Compound  Symmetry  System  Functional  Remark  Result  experimental value
B2 AlIr  -  Sc-for-Ir substitution, with 6.25% scandium  r2SCAN+rVV10  -  average DOS within approximately ±0.4 eV of the Fermi level 0.385 states/eV per atom  -
InTe (indium monotelluride)  Fm-3m  -  AM05  -  average DOS within approximately ±0.4 eV of the Fermi level 0.447 states/eV per atom  -
BaRhPt2Ga4  R-3m  neutral Pt vacancy, 32-atom cell  r2SCAN+SOC  -  average DOS within approximately ±0.4 eV of the Fermi level 0.385 states/eV per atom  -
L21 AlCo2Mn  -  -  DFT-PBEsol  -  average DOS within approximately ±0.4 eV of the Fermi level 0.710 states/eV per atom; spin polarisation near the Fermi level 68.58 %; largest on-site spin moment 2.588 μ_B  -
MnCoGe  Pnma  -  DFT-PBEsol  -  average DOS within approximately ±0.4 eV of the Fermi level 0.637 states/eV per atom; spin polarisation near the Fermi level -29.00 %; largest on-site spin moment 3.023 μ_B  ordered moment = 3.54 μB (for Mn, 1.2 K, neutron powder diffraction)
PtTaTe5  Cmcm  neutral Te-on-Pt antisite defect, calculated in a cell of 42 atoms  rVV10  doubtful  average DOS within approximately ±0.4 eV of the Fermi level 0.373 states/eV per atom  -
Mg2PdPt  Cmmm  Au-for-Pt substitution, with 12.5% gold  BEEF-vdW  -  average DOS within approximately ±0.4 eV of the Fermi level 0.278 states/eV per atom  -
Ga2PAs  P-1  -  HISS+SOC  -  average DOS within approximately ±0.4 eV of the Fermi level 0.284 states/eV per atom  -